Relaxed structures from a DFT study of interstitial Ta in AlSb (F-43m)

They can include metastable forms and reference structures, such as a clean host or a free molecule. Learned potentials proposed many of the starting structures, and made any amorphous part.

A periodic cell (Al64Sb64Ta, charge +2, net moment 3 μB), relaxed in r2SCAN+rVV10:
129
Lattice="-12.3163 0 12.3163 0 12.3163 12.3163 -12.3163 12.3163 0" pbc="T T T"
Al -0.016 0.016 0.016
Al -3.063 3.064 0.017
Al -6.133 6.132 0.007
Al -9.269 9.264 0.009
Al -3.063 0.015 3.064
Al -6.151 3.082 3.082
Al -0.014 3.064 3.065
Al -3.082 6.15 3.083
Al -9.235 6.161 3.088
Al -12.313 9.241 3.081
Al -6.164 9.232 3.089
Al -9.243 12.312 3.082
Sb -4.621 4.621 4.622
Sb -7.702 7.699 4.625
Sb -10.775 10.775 4.619
Sb -13.855 13.857 4.626
Al -6.132 0.011 6.131
Al -0.007 6.132 6.134
Al -15.387 9.265 6.127
Al -9.262 15.391 6.134
Al -9.234 3.091 6.162
Al -3.081 3.082 6.152
Al -12.308 6.162 6.161
Al -6.161 6.16 6.156
Al -9.237 9.239 6.157
Al -3.089 9.232 6.164
Al -12.313 12.312 6.152
Al -6.162 12.304 6.162
Sb -7.699 4.628 7.696
Sb -10.771 7.701 7.693
Sb -4.628 7.698 7.697
Sb -13.852 10.77 7.699
Sb -7.696 10.768 7.698
Sb -16.941 13.863 7.699
Sb -10.769 13.851 7.698
Sb -13.86 16.942 7.7
Al -12.313 3.082 9.243
Al -6.164 3.091 9.232
Al -9.239 6.161 9.234
Al -3.09 6.162 9.232
Al -12.307 9.233 9.232
Al -6.157 9.236 9.237
Al -15.379 12.333 9.216
Al -9.232 12.305 9.232
Al -3.079 12.31 9.244
Al -12.334 15.375 9.215
Al -9.265 0.009 9.262
Al -15.39 6.133 9.262
Al -18.408 9.312 9.307
Al -0.007 9.263 9.269
Al -6.127 15.386 9.267
Al -9.31 18.403 9.312
Sb -10.774 4.622 10.773
Sb -13.851 7.699 10.769
Sb -7.698 7.698 10.767
Sb -16.89 10.821 10.822
Sb -10.773 10.773 10.772
Sb -4.619 10.774 10.775
Sb -7.697 13.849 10.769
Sb -20.013 13.862 10.769
Sb -13.857 13.855 10.784
Sb -16.939 16.939 10.773
Sb -10.82 16.885 10.821
Sb -13.861 20.01 10.771
Al -9.243 3.082 12.313
Al -12.312 6.15 12.312
Al -6.163 6.162 12.305
Al -15.379 9.213 12.333
Al -9.232 9.232 12.305
Al -3.08 9.242 12.313
Al -18.496 12.333 12.333
Al -12.311 12.309 12.309
Al -6.15 12.312 12.313
Al -15.403 15.399 12.31
Al -9.214 15.374 12.334
Al -12.334 18.489 12.332
Sb -7.698 10.769 13.85
Sb -16.94 20.011 13.85
Sb -13.854 4.627 13.857
Sb -16.942 7.699 13.862
Sb -10.771 7.7 13.85
Sb -20.013 10.77 13.86
Sb -13.859 10.784 13.854
Sb -23.085 13.857 13.857
Sb -16.929 13.855 13.856
Sb -10.786 13.855 13.854
Sb -4.625 13.857 13.855
Sb -20.012 16.942 13.851
Sb -13.857 16.925 13.855
Sb -7.7 16.941 13.861
Sb -10.774 20.009 13.859
Sb -13.855 23.086 13.856
Al -9.263 6.132 15.388
Al -12.336 9.216 15.375
Al -6.127 9.264 15.386
Al -15.403 12.309 15.401
Al -9.216 12.333 15.376
Al -18.497 15.375 15.378
Al -12.311 15.399 15.401
Al -15.379 18.491 15.377
Sb -13.861 7.7 16.942
Sb -16.939 10.771 16.938
Sb -10.823 10.821 16.886
Sb -20.014 13.851 16.944
Sb -13.858 13.854 16.926
Sb -7.701 13.863 16.94
Sb -23.108 16.922 16.921
Sb -16.891 16.886 16.891
Sb -10.775 16.939 16.938
Sb -20.007 20.014 16.932
Sb -13.852 20.011 16.939
Sb -16.921 23.111 16.921
Al -9.309 9.307 18.402
Al -18.401 18.404 18.404
Al -12.334 12.332 18.494
Al -15.377 15.375 18.496
Sb -13.858 10.768 20.013
Sb -16.94 13.848 20.014
Sb -10.772 13.863 20.01
Sb -20.01 16.937 20.02
Sb -13.852 16.942 20.012
Sb -23.095 20.014 20.021
Ta -20.015 20.018 20.014
Sb -16.933 20.019 20.009
Sb -20.018 23.097 20.01
Sb -13.856 13.857 23.086
Sb -16.919 16.922 23.109
Sb -20.02 20.016 23.097
Sb -23.108 23.111 23.108

A periodic cell (Al27Sb27Ta, charge +3, net moment 2 μB), relaxed in HSE06:
55
Lattice="9.2372 0 -9.2372 0 9.2372 -9.2372 9.2372 9.2372 0" pbc="T T T"
Sb 10.763 10.775 -16.949
Sb 13.87 13.843 -16.934
Sb 16.943 16.945 -16.943
Al 12.286 9.251 -15.424
Sb 10.792 7.696 -13.857
Sb 7.684 10.79 -13.853
Sb 13.856 10.853 -13.858
Ta 13.855 13.783 -13.858
Sb 16.938 13.845 -13.867
Sb 13.856 16.93 -13.856
Sb 10.773 13.845 -13.846
Al 9.217 9.22 -12.376
Al 6.216 6.226 -12.262
Al 15.425 9.25 -12.29
Al 12.167 12.285 -12.17
Sb 10.79 4.629 -10.791
Sb 13.86 7.695 -10.792
Sb 4.62 10.791 -10.792
Sb 16.945 10.778 -10.767
Sb 13.842 13.845 -10.777
Sb 7.692 13.851 -10.783
Sb 10.768 16.945 -10.77
Sb 7.739 7.724 -10.734
Sb 10.714 10.673 -10.71
Al 6.096 9.219 -9.259
Al 6.192 3.049 -9.222
Al 9.237 6.103 -9.238
Al 3.04 6.191 -9.227
Al 12.38 9.218 -9.215
Al 9.239 12.36 -9.237
Sb 7.764 10.672 -7.766
Sb 7.685 4.629 -7.684
Sb 4.615 7.695 -7.682
Sb 10.739 7.718 -7.74
Sb 13.855 10.791 -7.683
Sb 10.784 13.852 -7.69
Al 6.313 12.282 -6.303
Al 6.19 0.006 -6.189
Al 9.221 3.046 -6.194
Al 0.012 6.191 -6.196
Al 12.259 6.227 -6.21
Al 3.091 3.093 -6.147
Al 6.146 6.155 -6.147
Al 9.261 9.217 -6.099
Sb 4.619 4.625 -4.618
Sb 7.684 7.695 -4.618
Sb 10.791 10.79 -4.622
Al 6.148 3.093 -3.089
Al 3.092 6.155 -3.091
Al 3.048 0.006 -3.049
Al 0.017 3.046 -3.047
Al 9.225 6.191 -3.042
Al 3.044 3.048 -0.015
Al 6.197 6.19 -0.01
Al 9.234 9.234 -0.003

A periodic cell (Al27Sb27Ta, charge +2, net moment 3 μB), relaxed in HSE06:
55
Lattice="9.2372 0 -9.2372 0 9.2372 -9.2372 9.2372 9.2372 0" pbc="T T T"
Sb 10.77 10.771 -16.943
Sb 13.861 13.854 -16.932
Sb 16.942 16.946 -16.942
Sb 10.781 7.689 -13.856
Sb 7.693 10.784 -13.851
Sb 13.857 10.779 -13.856
Sb 10.782 13.854 -13.852
Ta 13.857 13.86 -13.855
Sb 16.931 13.854 -13.861
Sb 13.855 16.938 -13.857
Al 9.237 9.232 -12.355
Al 9.236 15.417 -12.287
Al 6.227 6.233 -12.246
Al 12.243 12.24 -12.241
Sb 10.783 4.621 -10.785
Sb 13.859 7.689 -10.782
Sb 4.623 10.783 -10.784
Sb 16.944 10.771 -10.769
Sb 7.695 13.852 -10.781
Sb 13.851 13.854 -10.779
Sb 10.771 16.946 -10.77
Sb 7.742 7.739 -10.731
Sb 10.737 10.729 -10.738
Al 6.182 3.05 -9.231
Al 9.237 6.113 -9.238
Al 0.001 9.235 -9.237
Al 6.118 9.232 -9.238
Al 12.355 9.232 -9.238
Al 9.237 12.342 -9.238
Al 6.189 15.417 -9.24
Al 12.286 15.417 -9.233
Sb 7.691 4.621 -7.691
Sb 4.618 7.689 -7.693
Sb 10.732 7.737 -7.745
Sb 7.736 10.729 -7.739
Sb 13.85 10.783 -7.692
Sb 10.78 13.851 -7.694
Al 6.183 0.007 -6.183
Al 3.086 3.086 -6.152
Al 9.233 3.051 -6.182
Al 6.153 6.153 -6.152
Al 12.248 6.233 -6.229
Al 3.052 9.229 -6.185
Al 6.234 12.241 -6.232
Al 9.24 15.417 -6.188
Al 9.238 9.232 -6.122
Sb 4.62 4.622 -4.618
Sb 7.694 7.69 -4.618
Sb 10.781 10.783 -4.625
Al 3.053 0.007 -3.056
Al 0.005 3.051 -3.057
Al 6.153 3.086 -3.085
Al 3.086 6.153 -3.085
Al 6.187 9.23 -3.052
Al 3.055 3.051 -0.007

A periodic cell (Al27Sb27Ta, charge +1, net moment 2 μB), relaxed in HSE06:
55
Lattice="9.2372 0 -9.2372 0 9.2372 -9.2372 9.2372 9.2372 0" pbc="T T T"
Al 12.3 12.316 -18.45
Al 15.403 15.413 -18.443
Sb 10.764 10.789 -16.927
Sb 13.855 13.858 -16.886
Sb 16.931 16.961 -16.927
Al 9.231 6.183 -15.415
Al 12.293 9.258 -15.395
Al 9.243 12.316 -15.388
Sb 10.777 7.699 -13.854
Sb 16.966 13.863 -13.867
Sb 13.826 16.999 -13.858
Sb 7.685 10.802 -13.847
Sb 13.843 10.825 -13.848
Sb 10.807 13.86 -13.836
Ta 13.854 13.884 -13.836
Al 9.232 3.069 -12.294
Al 6.142 6.182 -12.314
Al 12.315 6.164 -12.309
Al 9.205 9.218 -12.345
Al 15.399 9.263 -12.296
Al 9.246 15.415 -12.289
Al 12.255 12.269 -12.2
Sb 10.778 4.623 -10.772
Sb 7.68 7.691 -10.777
Sb 13.86 7.701 -10.771
Sb 4.607 10.801 -10.767
Sb 16.929 10.792 -10.761
Sb 7.688 13.875 -10.766
Sb 10.76 16.962 -10.758
Sb 10.717 10.723 -10.741
Sb 13.816 13.861 -10.73
Al 6.11 9.216 -9.25
Al 9.224 0.017 -9.226
Al 6.158 3.072 -9.223
Al 9.209 6.128 -9.244
Al 3.036 6.185 -9.222
Al 12.338 9.237 -9.225
Al 9.222 12.337 -9.23
Sb 7.683 4.621 -7.674
Sb 4.598 7.702 -7.677
Sb 10.723 7.725 -7.732
Sb 7.708 10.725 -7.736
Sb 13.843 10.795 -7.683
Sb 10.763 13.862 -7.691
Al 6.165 0.022 -6.166
Al 12.27 6.266 -6.183
Al 6.259 12.275 -6.191
Al 3.069 3.096 -6.146
Al 6.146 6.166 -6.142
Al 9.227 9.237 -6.121
Sb 4.61 4.629 -4.61
Sb 7.685 7.701 -4.597
Sb 10.768 10.793 -4.612
Al 6.147 3.099 -3.068
Al 3.044 0.024 -3.049

A periodic cell (Al27Sb27Ta, net moment 1 μB), relaxed in HSE06:
55
Lattice="9.2372 0 -9.2372 0 9.2372 -9.2372 9.2372 9.2372 0" pbc="T T T"
Al 12.312 12.332 -18.453
Al 15.425 15.412 -18.454
Sb 10.77 10.809 -16.918
Sb 13.893 13.867 -16.938
Sb 16.937 16.974 -16.93
Al 12.308 9.279 -15.381
Al 12.313 15.411 -15.364
Al 18.457 15.408 -15.419
Sb 10.773 7.703 -13.864
Sb 16.947 13.863 -13.881
Sb 7.687 10.793 -13.844
Sb 13.853 10.858 -13.846
Sb 10.736 13.873 -13.808
Ta 13.844 13.885 -13.844
Sb 13.846 17.01 -13.844
Al 12.311 6.173 -12.307
Al 9.206 9.211 -12.333
Al 15.389 9.278 -12.307
Al 18.459 12.324 -12.312
Al 9.232 15.414 -12.268
Al 15.367 15.401 -12.325
Al 12.218 12.32 -12.227
Sb 10.775 4.625 -10.774
Sb 7.672 7.671 -10.781
Sb 13.868 7.704 -10.771
Sb 10.746 10.715 -10.751
Sb 4.603 10.794 -10.766
Sb 16.925 10.806 -10.766
Sb 7.697 13.859 -10.756
Sb 10.754 16.976 -10.753
Sb 13.809 13.867 -10.74
Al 6.118 9.212 -9.25
Al 9.228 0.041 -9.222
Al 6.143 3.089 -9.231
Al 9.224 6.143 -9.23
Al 12.333 9.214 -9.211
Al 9.229 12.304 -9.232
Al 12.266 15.409 -9.233
Sb 7.678 4.626 -7.679
Sb 4.587 7.703 -7.682
Sb 10.778 7.671 -7.682
Sb 7.712 10.711 -7.718
Sb 13.844 10.792 -7.688
Sb 10.754 13.856 -7.697
Al 6.159 0.02 -6.158
Al 3.066 3.092 -6.15
Al 6.243 12.306 -6.231
Al 9.229 3.09 -6.142
Al 6.143 6.172 -6.144
Al 9.248 9.21 -6.127
Sb 4.607 4.628 -4.607
Sb 7.683 7.704 -4.591
Sb 10.763 10.791 -4.613
Al 3.051 0.02 -3.059
Al 6.149 3.093 -3.064

A periodic cell (Al27Sb27Ta, charge -3), relaxed in HSE06:
55
Lattice="9.2372 0 -9.2372 0 9.2372 -9.2372 9.2372 9.2372 0" pbc="T T T"
Al 12.343 12.318 -18.445
Sb 13.901 13.876 -16.971
Sb 10.813 10.768 -16.898
Sb 16.941 16.962 -16.937
Al 9.277 12.321 -15.366
Al 12.334 15.387 -15.385
Al 18.458 15.391 -15.4
Sb 10.755 7.697 -13.852
Sb 7.698 10.789 -13.867
Ta 13.854 13.881 -13.857
Sb 16.953 13.861 -13.902
Sb 13.851 16.993 -13.862
Sb 13.866 10.74 -13.846
Sb 10.76 13.869 -13.802
Al 12.305 6.163 -12.299
Al 9.215 9.226 -12.319
Al 12.342 12.281 -12.31
Al 18.436 12.312 -12.346
Al 9.254 15.398 -12.31
Al 15.366 15.386 -12.341
Sb 10.761 4.58 -10.768
Sb 7.681 7.666 -10.804
Sb 13.853 7.705 -10.755
Sb 4.611 10.789 -10.778
Sb 10.756 10.76 -10.765
Sb 16.911 10.758 -10.801
Sb 7.711 13.871 -10.773
Sb 10.776 16.963 -10.771
Sb 13.821 13.871 -10.738
Al 6.16 9.227 -9.263
Al 15.37 12.31 -9.267
Al 9.246 0.028 -9.229
Al 9.235 6.125 -9.242
Al 12.309 9.229 -9.218
Al 9.24 12.297 -9.236
Al 6.17 15.4 -9.231
Al 12.309 15.398 -9.243
Sb 7.712 4.581 -7.709
Sb 4.622 7.708 -7.716
Sb 10.781 7.672 -7.684
Sb 7.714 10.759 -7.715
Sb 13.857 10.791 -7.7
Sb 10.769 13.872 -7.701
Al 6.141 0.014 -6.153
Al 3.083 3.088 -6.155
Al 6.171 6.163 -6.175
Al 9.257 9.229 -6.163
Al 6.135 12.281 -6.162
Al 3.119 9.197 -6.115
Sb 4.619 4.655 -4.619
Sb 7.722 7.698 -4.624
Sb 10.774 10.792 -4.614
Al 3.088 0.014 -3.095
Al 6.155 3.087 -3.082
Al 6.13 9.192 -3.11

A periodic cell (Al27Sb27Ta, charge -2, net moment 1 μB), relaxed in HSE06:
55
Lattice="9.2372 0 -9.2372 0 9.2372 -9.2372 9.2372 9.2372 0" pbc="T T T"
Al 12.34 12.323 -18.45
Sb 13.894 13.882 -16.963
Sb 10.798 10.781 -16.915
Sb 16.945 16.959 -16.938
Al 9.267 12.325 -15.369
Al 12.335 15.393 -15.384
Sb 10.765 7.694 -13.865
Sb 7.699 10.782 -13.867
Ta 13.855 13.873 -13.856
Sb 16.952 13.868 -13.889
Sb 13.854 16.987 -13.858
Sb 13.867 10.743 -13.848
Sb 10.762 13.88 -13.815
Al 12.312 6.165 -12.308
Al 9.222 9.22 -12.325
Al 6.163 12.317 -12.312
Al 12.324 12.281 -12.308
Al 18.446 12.317 -12.34
Al 9.253 15.397 -12.301
Al 15.369 15.387 -12.338
Sb 10.774 4.595 -10.777
Sb 7.679 7.667 -10.8
Sb 13.865 7.699 -10.763
Sb 4.609 10.781 -10.776
Sb 10.764 10.758 -10.774
Sb 16.923 10.774 -10.788
Sb 7.71 13.864 -10.77
Sb 10.772 16.961 -10.767
Sb 13.827 13.874 -10.747
Al 6.153 9.222 -9.254
Al 15.375 12.317 -9.26
Al 9.243 0.025 -9.231
Al 9.234 6.134 -9.242
Al 12.316 9.225 -9.226
Al 9.238 12.297 -9.24
Al 6.179 15.397 -9.228
Al 12.3 15.392 -9.245
Sb 7.7 4.596 -7.698
Sb 4.61 7.699 -7.709
Sb 10.785 7.671 -7.686
Sb 7.707 10.757 -7.711
Sb 13.86 10.784 -7.703
Sb 10.765 13.861 -7.706
Al 6.165 6.165 -6.164
Al 9.249 9.225 -6.157
Al 15.387 9.24 -6.159
Al 6.153 12.28 -6.168
Al 12.314 12.319 -6.162
Al 9.223 15.388 -6.171
Al 3.098 9.225 -6.139
Sb 4.62 4.631 -4.618
Sb 7.713 7.696 -4.611
Sb 10.772 10.785 -4.614
Al 6.149 9.221 -3.089
Al 12.316 9.24 -3.087

A periodic cell (Al27Sb27Ta, charge -1, net moment 2 μB), relaxed in HSE06:
55
Lattice="9.2372 0 -9.2372 0 9.2372 -9.2372 9.2372 9.2372 0" pbc="T T T"
Al 12.331 12.326 -18.458
Sb 13.912 13.857 -16.957
Sb 10.791 10.792 -16.919
Sb 16.946 16.968 -16.94
Al 12.333 9.247 -15.376
Al 9.252 12.323 -15.38
Al 12.337 15.395 -15.369
Sb 10.771 7.694 -13.869
Sb 7.703 10.788 -13.856
Sb 13.859 10.836 -13.854
Sb 16.957 13.844 -13.908
Ta 13.854 13.87 -13.857
Sb 13.855 17.026 -13.856
Sb 10.751 13.857 -13.803
Al 12.313 6.166 -12.311
Al 9.21 9.202 -12.333
Al 15.381 9.245 -12.332
Al 9.245 15.401 -12.282
Al 15.367 15.388 -12.347
Al 12.25 12.281 -12.247
Sb 10.777 4.606 -10.779
Sb 7.676 7.652 -10.803
Sb 13.869 7.696 -10.771
Sb 4.618 10.787 -10.77
Sb 16.923 10.789 -10.789
Sb 7.713 13.853 -10.763
Sb 10.77 16.97 -10.767
Sb 10.739 10.702 -10.745
Sb 13.809 13.853 -10.748
Al 6.143 9.203 -9.266
Al 9.24 0.036 -9.234
Al 9.234 6.135 -9.241
Al 12.329 9.206 -9.214
Al 9.241 12.283 -9.239
Al 15.383 12.321 -9.25
Al 6.194 15.401 -9.23
Al 12.285 15.399 -9.242
Sb 7.697 4.606 -7.695
Sb 4.606 7.699 -7.702
Sb 10.793 7.654 -7.684
Sb 7.739 10.7 -7.739
Sb 13.855 10.787 -7.704
Sb 10.763 13.852 -7.71
Al 6.164 0.023 -6.165
Al 3.078 3.088 -6.162
Al 6.163 6.168 -6.162
Al 6.225 12.27 -6.233
Al 9.229 15.394 -6.187
Al 9.265 9.202 -6.148
Sb 4.62 4.633 -4.618
Sb 7.705 7.696 -4.605
Sb 10.77 10.788 -4.623
Al 3.07 0.024 -3.075
Al 6.162 3.087 -3.074
Al 9.223 12.319 -3.094

A periodic cell (Al27Sb27Ta, charge -1), relaxed in HSE06 with forces of up to 0.11 eV/Å left:
55
Lattice="9.2372 0 -9.2372 0 9.2372 -9.2372 9.2372 9.2372 0" pbc="T T T"
Sb 13.896 13.879 -16.957
Sb 10.787 10.797 -16.925
Sb 16.946 16.965 -16.941
Al 12.317 9.249 -15.395
Al 9.258 12.325 -15.37
Al 12.335 15.393 -15.381
Sb 10.774 7.689 -13.877
Sb 13.864 10.748 -13.851
Sb 7.697 10.778 -13.86
Ta 13.855 13.876 -13.856
Sb 16.951 13.874 -13.888
Sb 13.855 16.976 -13.856
Sb 10.761 13.882 -13.817
Al 12.318 6.164 -12.317
Al 9.226 9.212 -12.333
Al 15.402 9.249 -12.312
Al 6.165 12.317 -12.309
Al 12.3 12.291 -12.297
Al 9.253 15.399 -12.29
Al 15.369 15.386 -12.339
Sb 10.785 4.603 -10.788
Sb 7.681 7.663 -10.796
Sb 13.878 7.691 -10.774
Sb 10.773 10.747 -10.779
Sb 4.614 10.776 -10.779
Sb 16.933 10.793 -10.779
Sb 7.707 13.861 -10.77
Sb 13.824 13.875 -10.754
Sb 10.769 16.966 -10.766
Al 15.373 12.317 -9.255
Al 12.289 15.393 -9.251
Al 9.241 0.031 -9.233
Al 9.234 6.132 -9.241
Al 6.144 9.211 -9.25
Al 12.33 9.214 -9.231
Al 3.102 12.323 -9.219
Al 9.237 12.309 -9.239
Al 6.188 15.399 -9.223
Sb 7.688 4.603 -7.688
Sb 4.597 7.69 -7.701
Sb 10.787 7.665 -7.689
Sb 7.699 10.747 -7.704
Sb 13.857 10.776 -7.698
Sb 10.769 13.857 -7.704
Al 6.158 6.165 -6.157
Al 15.393 9.232 -6.159
Al 6.176 12.29 -6.178
Al 12.312 12.317 -6.163
Al 9.221 15.391 -6.183
Al 9.246 9.213 -6.146
Sb 4.62 4.617 -4.618
Sb 7.702 7.691 -4.598
Sb 10.776 10.777 -4.619
Al 12.314 9.233 -3.083
Al 9.217 12.318 -3.104

A periodic cell (Al27Sb27Ta, charge +3, net moment 2 μB), relaxed in DD-RSH-CAM:
55
Lattice="9.2372 0 -9.2372 0 9.2372 -9.2372 9.2372 9.2372 0" pbc="T T T"
Sb 10.762 10.775 -16.95
Sb 13.87 13.843 -16.935
Sb 16.943 16.945 -16.942
Al 12.286 9.253 -15.424
Sb 10.793 7.695 -13.857
Sb 7.683 10.791 -13.854
Sb 13.856 10.848 -13.858
Ta 13.855 13.784 -13.858
Sb 16.938 13.846 -13.867
Sb 13.856 16.932 -13.856
Sb 10.773 13.845 -13.846
Al 9.216 9.22 -12.377
Al 6.216 6.228 -12.261
Al 15.425 9.251 -12.29
Al 12.168 12.283 -12.171
Sb 10.79 4.628 -10.792
Sb 13.86 7.694 -10.793
Sb 4.619 10.792 -10.793
Sb 16.946 10.778 -10.766
Sb 13.843 13.845 -10.776
Sb 7.691 13.852 -10.784
Sb 10.768 16.945 -10.77
Sb 7.741 7.725 -10.732
Sb 10.713 10.669 -10.709
Al 6.094 9.22 -9.26
Al 6.191 3.049 -9.223
Al 9.237 6.101 -9.238
Al 3.042 6.19 -9.228
Al 12.382 9.219 -9.214
Al 9.24 12.361 -9.237
Sb 7.766 10.668 -7.767
Sb 7.684 4.628 -7.684
Sb 4.614 7.695 -7.682
Sb 10.737 7.719 -7.742
Sb 13.856 10.793 -7.682
Sb 10.785 13.852 -7.689
Al 6.312 12.281 -6.302
Al 6.189 0.005 -6.188
Al 9.222 3.046 -6.193
Al 0.011 6.191 -6.194
Al 12.26 6.228 -6.211
Al 3.091 3.093 -6.146
Al 6.146 6.155 -6.147
Al 9.262 9.218 -6.098
Sb 4.619 4.626 -4.618
Sb 7.683 7.695 -4.618
Sb 10.792 10.791 -4.621
Al 6.148 3.093 -3.09
Al 3.091 6.154 -3.09
Al 3.049 0.004 -3.05
Al 0.016 3.047 -3.048
Al 9.226 6.19 -3.044
Al 3.045 3.049 -0.014
Al 6.195 6.19 -0.01
Al 9.234 9.232 -0.003

A periodic cell (Al27Sb27Ta, charge +2, net moment 3 μB), relaxed in DD-RSH-CAM:
55
Lattice="9.2372 0 -9.2372 0 9.2372 -9.2372 9.2372 9.2372 0" pbc="T T T"
Sb 10.77 10.771 -16.943
Sb 13.861 13.854 -16.932
Sb 16.942 16.946 -16.941
Sb 10.782 7.689 -13.857
Sb 7.692 10.784 -13.851
Sb 13.857 10.779 -13.856
Sb 10.782 13.854 -13.852
Ta 13.857 13.86 -13.855
Sb 16.931 13.854 -13.861
Sb 13.855 16.938 -13.857
Al 9.236 9.232 -12.356
Al 9.236 15.417 -12.288
Al 6.228 6.234 -12.245
Al 12.242 12.239 -12.24
Sb 10.784 4.621 -10.786
Sb 13.859 7.689 -10.783
Sb 4.623 10.784 -10.784
Sb 16.944 10.771 -10.769
Sb 7.695 13.852 -10.781
Sb 13.851 13.853 -10.779
Sb 10.771 16.946 -10.77
Sb 7.745 7.741 -10.729
Sb 10.735 10.727 -10.736
Al 6.181 3.051 -9.231
Al 9.237 6.111 -9.238
Al 0.001 9.235 -9.237
Al 6.117 9.232 -9.238
Al 12.356 9.232 -9.238
Al 9.237 12.342 -9.237
Al 6.188 15.416 -9.24
Al 12.287 15.416 -9.234
Sb 7.69 4.62 -7.69
Sb 4.618 7.689 -7.692
Sb 10.73 7.739 -7.747
Sb 7.738 10.727 -7.741
Sb 13.851 10.784 -7.692
Sb 10.78 13.851 -7.694
Al 6.182 0.006 -6.183
Al 3.086 3.087 -6.151
Al 9.233 3.052 -6.181
Al 6.153 6.152 -6.152
Al 12.246 6.234 -6.231
Al 3.053 9.229 -6.185
Al 6.235 12.239 -6.233
Al 9.24 15.416 -6.187
Al 9.238 9.232 -6.121
Sb 4.62 4.622 -4.618
Sb 7.694 7.689 -4.618
Sb 10.782 10.784 -4.625
Al 3.054 0.006 -3.056
Al 0.005 3.051 -3.057
Al 6.153 3.086 -3.085
Al 3.087 6.153 -3.085
Al 6.186 9.23 -3.053
Al 3.056 3.052 -0.007

A periodic cell (Al27Sb27Ta, charge +1, net moment 2 μB), relaxed in DD-RSH-CAM:
55
Lattice="9.2372 0 -9.2372 0 9.2372 -9.2372 9.2372 9.2372 0" pbc="T T T"
Al 12.301 12.317 -18.45
Al 15.403 15.412 -18.443
Sb 10.764 10.789 -16.927
Sb 13.854 13.857 -16.885
Sb 16.931 16.961 -16.927
Al 9.231 6.183 -15.414
Al 12.294 9.259 -15.395
Al 9.244 12.317 -15.388
Sb 10.777 7.699 -13.854
Sb 16.965 13.864 -13.866
Sb 13.827 16.998 -13.857
Sb 7.685 10.803 -13.847
Sb 13.842 10.825 -13.848
Sb 10.808 13.859 -13.836
Ta 13.854 13.885 -13.836
Al 9.231 3.07 -12.294
Al 6.144 6.184 -12.312
Al 12.316 6.164 -12.309
Al 9.205 9.218 -12.347
Al 15.398 9.263 -12.297
Al 9.247 15.414 -12.29
Al 12.254 12.268 -12.199
Sb 10.779 4.623 -10.772
Sb 7.682 7.693 -10.775
Sb 13.861 7.7 -10.771
Sb 4.607 10.802 -10.768
Sb 16.928 10.792 -10.761
Sb 7.688 13.875 -10.766
Sb 10.76 16.962 -10.758
Sb 10.715 10.721 -10.74
Sb 13.817 13.862 -10.731
Al 6.109 9.216 -9.251
Al 9.224 0.017 -9.226
Al 6.158 3.073 -9.223
Al 9.209 6.127 -9.244
Al 3.037 6.185 -9.223
Al 12.339 9.236 -9.225
Al 9.222 12.337 -9.23
Sb 7.683 4.621 -7.673
Sb 4.598 7.701 -7.676
Sb 10.721 7.727 -7.734
Sb 7.709 10.723 -7.738
Sb 13.844 10.795 -7.682
Sb 10.763 13.862 -7.691
Al 6.165 0.022 -6.166
Al 12.269 6.266 -6.185
Al 6.26 12.273 -6.192
Al 3.069 3.096 -6.146
Al 6.146 6.166 -6.141
Al 9.227 9.237 -6.12
Sb 4.61 4.63 -4.61
Sb 7.684 7.701 -4.596
Sb 10.768 10.793 -4.612
Al 6.147 3.099 -3.068
Al 3.045 0.024 -3.049

A periodic cell (Al27Sb27Ta, net moment 1 μB), relaxed in DD-RSH-CAM:
55
Lattice="9.2372 0 -9.2372 0 9.2372 -9.2372 9.2372 9.2372 0" pbc="T T T"
Al 12.312 12.332 -18.452
Al 15.424 15.411 -18.453
Sb 10.77 10.809 -16.918
Sb 13.892 13.868 -16.936
Sb 16.937 16.975 -16.93
Al 12.309 9.279 -15.38
Al 12.312 15.413 -15.366
Al 18.457 15.407 -15.418
Sb 10.773 7.702 -13.864
Sb 16.945 13.864 -13.88
Sb 7.686 10.794 -13.844
Sb 13.852 10.859 -13.846
Sb 10.739 13.873 -13.809
Ta 13.844 13.886 -13.844
Sb 13.846 17.009 -13.843
Al 12.311 6.173 -12.307
Al 9.206 9.211 -12.335
Al 15.388 9.278 -12.307
Al 18.459 12.325 -12.312
Al 9.232 15.414 -12.268
Al 15.369 15.404 -12.323
Al 12.217 12.317 -12.226
Sb 10.775 4.624 -10.775
Sb 7.673 7.674 -10.78
Sb 13.869 7.703 -10.771
Sb 4.603 10.795 -10.766
Sb 16.924 10.806 -10.766
Sb 7.697 13.86 -10.756
Sb 10.754 16.976 -10.753
Sb 10.745 10.713 -10.749
Sb 13.809 13.868 -10.742
Al 6.116 9.211 -9.25
Al 9.228 0.041 -9.222
Al 6.143 3.089 -9.232
Al 9.224 6.142 -9.23
Al 12.335 9.213 -9.211
Al 9.229 12.304 -9.232
Al 12.266 15.409 -9.234
Sb 7.678 4.626 -7.679
Sb 4.587 7.703 -7.682
Sb 10.777 7.672 -7.684
Sb 7.714 10.708 -7.719
Sb 13.844 10.793 -7.688
Sb 10.754 13.857 -7.697
Al 6.159 0.02 -6.158
Al 6.244 12.303 -6.232
Al 3.066 3.093 -6.15
Al 9.23 3.091 -6.142
Al 6.143 6.172 -6.144
Al 9.248 9.209 -6.126
Sb 4.607 4.629 -4.607
Sb 7.682 7.704 -4.59
Sb 10.763 10.792 -4.612
Al 3.051 0.019 -3.059
Al 6.149 3.093 -3.064
